Pb(SCN)Cl (Pnma): theory against experiment

### Volume
| source | value | notes |
|---|---|---|
| DFT-r2SCAN | 21.09 Å³/atom | calculated |
| r²SCAN+rVV10 | 20.45 Å³/atom | calculated |
| experiment | 20.74 Å³/atom | 293 K, diffraction |